Computed values

According to PBEsol, AlMo (space group Cmcm) (remark: without LO-TO splitting) has a highest-frequency Γ mode without LO–TO splitting of 411 1/cm.
According to r²SCAN, AlAsGa2O7 (space group Cm) (remark: without LO-TO splitting) has a highest-frequency Γ mode without LO–TO splitting of 1007 1/cm.
At the PBEsol level, Be2ZnAs2 (space group P3m1) (remark: without LO-TO splitting) shows a highest-frequency Γ mode without LO–TO splitting of 585 1/cm.
According to PBEsol, Al2GaN3 (space group P3m1) (P = 4.5 GPa) (remark: without LO-TO splitting) has a highest-frequency Γ mode without LO–TO splitting of 793 1/cm.
According to PBEsol, SrRhSb (space group P63/mmc) (remark: without LO-TO splitting) has a highest-frequency Γ mode without LO–TO splitting of 225 1/cm.
At the MACE-MPA-0 (machine-learned potential) level, AgLaSi (space group I-4m2) (remark: without LO-TO splitting) shows a highest-frequency Γ mode without LO–TO splitting of 375 1/cm.
At the LDA level, CsHKSb (space group P3m1) (remark: without LO-TO splitting) shows a highest-frequency Γ mode without LO–TO splitting of 1531 1/cm.
According to PET-OMat-S+D3(BJ) (machine-learned potential), AlAs3Bi3In5 (space group P3m1) (remark: without LO-TO splitting) has a highest-frequency Γ mode without LO–TO splitting of 340 1/cm.
According to PBEsol, antiperovskite Ca3SnO (space group Pm-3m) (-1.5% uniaxial strain along [111]) (remark: without LO-TO splitting) has a highest-frequency Γ mode without LO–TO splitting of 307 1/cm.
According to SevenNet-0 (machine-learned potential), TiO (space group P-62m) (remark: without LO-TO splitting) has a highest-frequency Γ mode without LO–TO splitting of 381 1/cm.
According to HSE06, ordered Ba1.5Sr0.5Ag2Se3 (space group Cm) (remark: without LO-TO splitting) has a highest-frequency Γ mode without LO–TO splitting of 171 1/cm.
At the r²SCAN level, YInV2O8 (space group I-4) (remark: without LO-TO splitting) shows a highest-frequency Γ mode without LO–TO splitting of 837 1/cm.
Measurements on unstrained SrWO4 (I41/a) find a highest zone-centre phonon of 921 cm⁻¹ (room-temperature Raman scattering). At the r²SCAN level, scheelite SrWO4 (space group I41/a) (+0.8% uniaxial strain along [110]) (remark: without LO-TO splitting) shows a highest-frequency Γ mode without LO–TO splitting of 932 1/cm.
According to HSE06+D3(BJ), S4Se2Sn2Zr (space group P3m1) (P = 1 GPa) (remark: without LO-TO splitting) has a highest-frequency Γ mode without LO–TO splitting of 369 1/cm.
According to rVV10, Bi2Se6Sr3 (space group R-3m) (remark: without LO-TO splitting) has a highest-frequency Γ mode without LO–TO splitting of 191 1/cm.
At the PBEsol level, Mg3Mn3Se4Te2 (space group P3m1) (remark: not the ground state; without LO-TO splitting) shows a highest-frequency Γ mode without LO–TO splitting of 288 1/cm.